| Compound | Space group | Case | Method | Result | experimental value |
|---|---|---|---|---|---|
| O6 Pb1 Sr1 Ti2 | P4/mmm, No. 123 | +1.2% biaxial strain in the (001) plane | PET-OMAD-S (machine-learned potential) | energy relative to the unstrained cell 3.553 meV/atom; mean in-plane stress, positive in tension 3.906 GPa | - |
| cubic BaTiO3 | Pm-3m, No. 221 | -2.4% uniaxial strain along [110], other dimensions held | rigid-ion Morse (force field) | lowest optical phonon at the zone centre (negative if imaginary) 191.8 cm⁻¹ | - |
| B1 Sb2 Sc1 | Amm2, No. 38 | - | GGA-PBEsol | density of states within about 0.4 eV of the Fermi level 0.501 states/eV per atom | - |
| C2 Ta1 Ti1 | Pmm2, No. 25 | - | r²SCAN | density of states within about 0.2 eV of the Fermi level 0.711 states/eV per atom; mean Fermi velocity 2.964 10⁵ m/s | - |
| NaCl-type NaH | - | +1.2% uniaxial strain along [001] | PET-OMat-S (machine-learned potential) | energy relative to the unstrained cell 0.251 meV/atom; uniaxial stress, positive in tension 0.462 GPa | - |
| otavite (CdCO3) | - | - | GGA-PBE | lattice constant a 5.013 Å; lattice constant c 16.63 Å; density 4.746 g/cm³; mean distance to the nearest neighbour 1.507 Å; shortest distance from C to its first shell of neighbours 1.299 Å; longest distance from C to its first shell of neighbours 1.299 Å | a = 4.92, c = 16.295 Å (powder XRD), density 5.03 g/cm³ (otavite, calculated from X-ray cell) |
| NaLiS2 | P3m1 | +1% biaxial strain in the (0001) plane | PET-OMat-S (machine-learned potential) | volume 20.0 Å³ per atom | - |
| Al1 In1 N3 Sc1 | P3m1, No. 156 | -2.25% biaxial strain in the (10-10) plane | LDA | lattice constant c 7.383 Å; density 6.232 g/cm³; mean distance to the nearest neighbour 2.114 Å; shortest distance from In to its first shell of neighbours 2.220 Å; longest distance from In to its first shell of neighbours 2.292 Å; strain normal to the (10-10) plane 1.553 % | - |